First-principles data

Within SevenNet-0 (machine-learned potential), the tungsten niobium silicide W$_{2}$NbSi$_{6}$ (space group Fmmm, no. 69) is found to have a shear modulus (Hill average) of 62.45 GPa and a Young's modulus (Hill average) of 170.0 GPa.

Within r2SCAN, AgCu$_{2}$Sn intermetallic (space group Pm, no. 6) (+1.6% strain applied along the [010] axis) is found to have a volume of 15.8 Å³/atom.

FePt$_{2}$Ni intermetallic (space group P3m1, no. 156) was studied in PET-OMat-S (machine-learned potential), where its lowest optical phonon at the zone centre (negative if imaginary) equals 45.35 cm⁻¹.

Within PBE, GeSc2Se2Te2 (space group Imm2) (-3.6% uniaxial strain along [001]) is found to have a hole mass (harmonic mean over directions) of 0.258 m_e, an energy relative to the unstrained cell of 12.58 meV/atom and a uniaxial stress, positive in tension of -4.576 GPa.

Within PET-MAD-S 1.6 (machine-learned potential), Ba$_{2}$Bi$_{2}$O$_{2}$Se$_{3}$ (space group C2/m, no. 12) (-1.5% strain applied along the [010] axis) is found to have an energy relative to the unstrained cell of 1.229 meV/atom and a uniaxial stress, positive in tension of -0.983 GPa.

SrHf$_{7}$ intermetallic (space group Pmm2, no. 25) (+2.25% isotropic strain within the (001) plane) was studied in BLYP, where its volume equals 25.6 Å³/atom.

Within RPBE, the vanadium boride VB$_{2}$ (space group P6/mmm, no. 191) (in the unit cell of NbB$_{2}$) is found to have a density of states within about 0.2 eV of the Fermi level of 0.586 states/eV per atom and a mean Fermi velocity of 3.788 10⁵ m/s.

the scandium arsenide ScAs (space group F$\bar{4}$3m, no. 216) was studied in PBEsol, where its volume equals 27.6 Å³/atom. In experiments on ScAs (Fm-3m), the volume is 20.39 Å³/atom (diffraction).